First-principles data

W6TaHfS12Se4 (No. 44) (under an applied pressure of 0.5 GPa) was studied in r2SCAN+D3(BJ), where its distance from Se to its farthest first-shell neighbor equals 2.594 Å and its relative volume change equals -1.118 %.
Within DFT-r2SCAN, LN-type TiZnO3 is found to have a theoretical minimum direct band gap of 3.260 eV. Experimentally, TiZnO3 (R-3) has a band gap of 3.1 eV.
Within DFT-HSE06, Sn2CdMgPb2Se6 (No. 5) ((010)-plane biaxial strain: -0.5%) is found to have an atomic volume of 26.1 Å³/atom.
TiMgH6 (No. 148) was studied in vdW-DF3-opt1, where its density of states within about 0.2 eV of the Fermi energy equals 0.253 states/eV per atom.
α-CF4 (No. 15) (under an applied pressure of 8 GPa) was studied in HSE06+D3, where its cell parameter a equals 7.749 Å, its cell length b equals 3.785 Å, its unit-cell parameter c equals 7.368 Å, its mass per unit volume equals 3.071 g/cm3, its mean distance to the closest neighbouring atom equals 1.319 Å and its smallest first-neighbour distance of carbon equals 1.319 Å. In the lab, CF4 (C2/c) shows a = 8.435, b = 4.32, c = 8.48 Å (diffraction, on the paper's own axes).
Within SCAN, RuAgF6 (R-3) (-1.2% uniaxial strain along [0001]) (remark: doubtful: the run may have ended in a false, metastable or unconverged electronic or spin state) is found to have a magnetic moment per atom of 0.06 μ_B/atom.
Within DFT-HSE06, Pb4GeS5 (No. 79) ((001)-plane biaxial strain: -2.4%) is found to have a theoretical minimum direct band gap of 1.001 eV and a median optical transition energy of 3.413 eV.
Mg2ZnBN3 (P63/mmc) (-2.25% biaxial strain in the (0001) plane, other dimensions held) was studied in MN12-L, where its theoretical bandgap equals 1.00 eV.
TiHfP (No. 189) ([11-20] axis strained uniaxially by -1%) was studied in PET-MAD-S 1.6 (machine-learned potential), where its atomic volume equals 16.0 Å³/atom.
AuAg2SbTe4 (No. 121) was studied in MACE-MPA-0 (machine-learned potential) (remark: without LO-TO splitting), where its ω_max(Γ) equals 136 cm^-1.
Sr2SOCl2 (No. 5) was studied in r2SCAN+D3(BJ) (remark: doubtful), where its hole effective mass (harmonic mean over directions) equals 1.998 m0.
Within DFT (LDA), Al4InBAs6 (No. 8) is found to have a formation enthalpy of -0.22 eV per atom.